MACE-MPA-0 (machine-learned potential) run on SnSi9 [R3m, #160] (remark: without LO-TO splitting) finished: highest Γ-point phonon frequency = 422 cm^-1
PET-OMAD-S (machine-learned potential) run on In2PSb [R3m, #160] (remark: without LO-TO splitting) finished: highest Γ-point phonon frequency = 292 cm^-1
AM05 run on MoSiAs [P4/nmm, #129] (remark: without LO-TO splitting) finished: highest Γ-point phonon frequency = 465 cm^-1
PET-OMat-S (machine-learned potential) run on CoNi4Cu5 [P-6m2, #187] (remark: without LO-TO splitting) finished: highest Γ-point phonon frequency = 279 cm^-1
MACE-MPA-0 (machine-learned potential) run on HfZr4WN6 [Pm, #6] (remark: without LO-TO splitting) finished: highest Γ-point phonon frequency = 511 cm^-1
GFN1-xTB (tight binding) run on Ti8CN7 [Cmmm, #65] (remark: without LO-TO splitting) finished: highest Γ-point phonon frequency = 554 cm^-1
vdW-DF-cx run on fluorite-type magnesium difluoride, uniaxial strain ∥ [110]: -3%, transverse dimensions constant (remark: without LO-TO splitting) finished: highest Γ-point phonon frequency = 428 cm^-1 [experiment: unstrained MgF2 (rutile, P42/mnm): highest zone-centre phonon 511.2 cm⁻¹ (single crystal, 300 K, Raman spectroscopy)]
DFT (PBE) run on InAlAsP [Pm] (remark: without LO-TO splitting) finished: highest Γ-point phonon frequency = 394 cm^-1
DFT (PBEsol) run on zinc-blende cadmium(II) telluride [F-43m, #216], -0.75% (001) biaxial strain (remark: without LO-TO splitting) finished: highest Γ-point phonon frequency = 145 cm^-1 [experiment: unstrained CdTe (F-43m): highest zone-centre phonon 141 cm⁻¹ (Raman scattering)]
PET-OMAD-S (machine-learned potential) run on TiSi5N8 [F-43m, #216] (remark: without LO-TO splitting) finished: highest Γ-point phonon frequency = 984 cm^-1
MACE-MPA-0 (machine-learned potential) run on Sn2AlTaO6 [P4/mmm, #123] (remark: without LO-TO splitting) finished: highest Γ-point phonon frequency = 648 cm^-1
PET-OMat-S (machine-learned potential) run on L12 YPt3 [Pm-3m, #221] (remark: without LO-TO splitting) finished: highest Γ-point phonon frequency = 190 cm^-1